{"compound": "russellite Bi2WO6", "method": "LAK", "volume per atom [Å3/atom]": 14.6, "expt.": "volume = 13.53 Å³/atom (296 K, diffraction)"}